Calculated properties

trigonal Mn2SbBr [P3m1, no. 156] by TPSS (remark: doubtful: it includes the strain energy of another functional's geometry) -> heat of formation 0.07 eV atom⁻¹
cubic ruthenium [Fm-3m, no. 225] by PBEsol -> average volume per atom 13.4 Å³/atom; vs observed: Ru (P63/mmc): volume 13.55 Å³/atom (diffraction)
trigonal PtFeSe2 [P-3m1, no. 164] by PBE -> total magnetic moment per atom 0.71 μB per atom
tetragonal RuTiCa2O6 [I4/m, no. 87] by PBE -> density of states at the Fermi level 0.260 states/eV per atom, spin polarization near the Fermi level -99.99 %, max. atomic spin moment ms 1.377 μB